## Na2Te (Fm-3m), +0.8% uniaxial strain along [110]
GW (G0W0@PBE) results
computed E_g (direct): 3.483 eV

## AlH3 (R-3c), 5 GPa
PBE0 results
computed E_g (direct): 5.199 eV
measured: AlH3 (R-3c) at ambient pressure: optical gap 3.72 eV (powder, UV-vis diffuse reflectance absorption edge)

## SnO2 (P-3m1)
DFT-LDA results
computed E_g (direct): 2.129 eV
measured: SnO2 (tetragonal, P42/mnm): band gap 3.6 eV

## ordered In0.25Ga0.5Al0.25P (I-42m)
WC results
computed E_g (direct): 1.497 eV